Computed values

I4LaNa (#26) by DFT-LDA → unit-cell parameter a 4.671 Å, cell length b 8.080 Å, c lattice constant 11.68 Å, density 5.042 g/cm^3, mean nearest-neighbor separation 3.154 Å
TiSiO4 (F-43m), on the lattice of SnSiO4 by DFT-LDA (remark: doubtful) → hole effective mass (harmonic mean over directions) 1.596 m_e
CuSi2Zr (#129), ε_biax = -3% in the (001) plane, all other strains zero by GGA-PBE → N(E) within ~0.2 eV of EF 0.361 states/eV per atom
Pt2Pd2GeSi (Cm), +2.4% uniaxial strain along [010] by PET-MAD-S 1.6 (machine-learned potential) → cell volume per atom 15.9 Å3/atom
GaInSeTe (#160), under biaxial strain of -1.5% in the (0001) plane by PBE+D3(BJ) → softest optical mode frequency at q = 0 (negative if unstable) 41.45 cm^-1
MoSSe, ultrathin sheet, biaxially strained in plane by +4.8% by r²SCAN → IP 5.59 eV
HfO8TiW2 (#35) by DFT-LDA → N(E) within ~0.4 eV of EF 0.455 states/eV per atom
lanthanum orthoferrite (LaFeO3) (#160) by GGA-PBE → density 6.496 g/cm^3, mean nearest-neighbor separation 2.035 Å, unit-cell parameter a 5.570 Å, c lattice constant 6.930 Å, average distance from the La site to its 3 nearest neighbors 2.482 Å; vs expt.: LaFeO3 (orthorhombic perovskite, Pbnm setting, Pnma): density 6.656 g/cm³ (X-ray density)
zinc-blende ZnS (#216), under uniaxial strain of +2.4% in the [111] direction by GGA-PBEsol → strain energy Es 3.937 meV per atom, axial stress under uniaxial loading (tensile positive) 2.889 GPa
mercuric sulfide (HgS) (#186) by PET-MAD-S 1.6 (machine-learned potential) → cell volume per atom 26.1 Å3/atom; vs expt.: HgS (F-43m): volume 25.05 Å³/atom (diffraction)
Cu6WZr (#25) by EAM (force field) → softest optical mode frequency at q = 0 (negative if unstable) 61.81 cm^-1
wurtzite GaP (P63mc), +1.2% shear strain between [11-20] and [0001] by GGA-PBE → mean nearest-neighbor separation 2.377 Å, shortest center-to-vertex distance in the P coordination polyhedron 2.377 Å, maximum first-shell P–neighbour separation r_max 2.392 Å